Simulation summary

## KUO3 [Pm-3m], temperature: 300
HSE06 results
4-phonon scattering normalised by total scattering for heat-transporting modes at 300 K (phonon Boltzmann equation, HSE06 hybrid DFT): 17.9 %
phonon MFP at 50% of cumulative κL at 300 K from the HSE06 Boltzmann transport equation: 9.6 nm

## ordered In0.5Al0.5P [P-4m2]
HSE06 results
formation energy: -0.52 eV atom⁻¹

## CuHg2AlTe4 [I-42m], temperature: 300, grain: 20
r2SCAN results
maximum directional lattice thermal conductivity at 300 K from the Boltzmann transport equation with r2SCAN: 1.76 W/mK
r2SCAN-BTE orientationally averaged lattice thermal conductivity at 300 K in the isotopically pure limit: 1.53 W/mK
relative weight of four-phonon processes in the scattering of heat-conducting phonons at 300 K (r2SCAN Boltzmann transport): 25.8 %
thermal-conductivity-weighted median phonon mean free path at 300 K from r2SCAN BTE calculations: 31.7 nm
lattice thermal conductivity κa at 300 K from r2SCAN BTE calculations: 1.76 W/mK
BTE-calculated b-direction phonon thermal conductivity κph at 300 K in r2SCAN: 1.76 W/mK

## ThSi2-type YSi2 [I4_1/amd]
r²SCAN, from the optical spectrum results
plasma frequency of the Drude term: 5.68 eV

## TiV5C4 [C2/m]
r2SCAN results
formation energy: -0.60 eV atom⁻¹

## Fe9ZnGe2 [I4/mmm], (116) surface
r2SCAN results
electron work function: 4.70 eV

## Cd2ZnSe3 [Imm2]
HSE06 results
computed band-gap energy: 1.71 eV
measured: Cd2ZnSe3 (alloy, P63mc): band gap = 1.99 eV (295 K, photoluminescence)

## ThPd5Ag2 [I4/mmm]
r²SCAN+rVV10 results
shear modulus G: 51 GPa
tensile modulus: 137 GPa